Calculated properties

Crystal, Symmetry, Functional, Average volume per atom [Å3/atom], experiment
hexagonal intermetallic CaSc2Zn6, P6/mmm, r²SCAN, 18.1, -
tetragonal titanium vanadium silicide TiVSi, I4/mmm, r²SCAN, 14.4, -
triclinic V5Li9Si2O16, P-1, r2SCAN+U, 8.5, -
trigonal V2Zn3Pb3TeO14, P321, r²SCAN, 14.6, "volume = 14.47 Å³/atom (293 K, diffraction)"
monoclinic Y2Gd2CBr5, C2/m, r2SCAN+rVV10, 26.1, -
Al2SiO5, Pm, r²SCAN, 10.8, Al2SiO5 (P-1): volume = 9.19 Å³/atom (diffraction)
ThNb3O9, P21/m, r²SCAN, 13.1, -
orthorhombic intermetallic YAu7Ga5, Imm2, r²SCAN, 17.9, -
tetragonal magnesium nickel iridium boride Mg2NiIr5B2, P4/mbm, r²SCAN, 12.6, -
hexagonal intermetallic YZr5Al3, P6_3/mcm, r²SCAN, 21.3, -
monoclinic barium terbium tungsten oxide Ba2TbWO6, C2/m, r2SCAN+U, 15.1, -
orthorhombic CuAsSe2, Pna2_1, r²SCAN, 23.8, -